Simulation summary

Calculations on K₄SeSO₆ in P3m1 (-2% isotropic strain within the (0001) plane) with DFT-r2SCAN yield a (0001) out-of-plane strain of 2.134 %.

With DFT-HSE06, we obtain for chalcopyrite MgSiAs2 in I-42d (-3% biaxial strain in the (001) plane) a unit-cell parameter a of 5.743 Å, a lattice constant c of 11.12 Å, a ρ of 3.663 g/cm3, a mean nearest-neighbour (NN) spacing of 2.408 Å, a minimum first-shell coordination distance d_min of Mg of 2.582 Å and a maximum distance from Mg to its first-shell neighbors of 2.582 Å. When unstrained MgSiAs2 (I-42d) is measured, a = 5.908, c = 10.6 Å.

Calculations on TiTaInC in P-6m2 with PET-OMAD-S (machine-learned potential) yield a single-crystal elastic constant C44 of 94.20 GPa, a Poisson's ratio νH in the Hill approximation of 0.238, a longitudinal sound speed in the polycrystalline material of 5.208 km s⁻¹, a transverse sound velocity vt of the polycrystalline aggregate of 3.052 km s⁻¹ and a ΘD (elastic) of 409.3 K.

Calculations on Ag4SiGeSe6 in Cm with vdW-DF3-opt1 (remark: doubtful: it includes the strain energy of another functional's geometry) yield a heat of formation of -0.14 eV/atom.

With r2SCAN+rVV10, we obtain for Sn₃GeO₄ in I4mm a V/N of 16.3 Å³ per atom.

With optB86b-vdW, we obtain for SrTa₂S₄O₂ in C2 a heat of formation of -1.96 eV/atom.

Calculations on Mn₂FeAl₃ in P4/mmm (+2.25% shear, axes [001] and [110]) with DFT-PBEsol yield a lowest q = 0 optical phonon frequency ν_opt (minus sign if imaginary) of 165.7 cm⁻¹.

Calculations on InB₄PSb₄ in I-4 with DFT-r2SCAN yield a conduction-band effective mass of 0.36 m0.

With DFT-r2SCAN, we obtain for Pb2SnSSe2 in P-3m1 (-2% biaxial strain in the (10-10) plane) a lowest q = 0 optical phonon frequency ν_opt (minus sign if imaginary) of -34.53 cm⁻¹.

Calculations on MgZnO₂ in I4₁/amd with DFT-PBEsol yield a calculated direct gap Eg,dir of 3.085 eV. In experiments on MgZnO2 (alloy, P63mc), the band gap is 4.5 eV (film).

Calculations on NaSbOCl₄ in C2/m with BEEF-vdW yield a heat of formation of -1.19 eV/atom.

Calculations on MoAlC in P4/nmm with DFT-HSE06 yield a calculated band gap of 0.00 eV.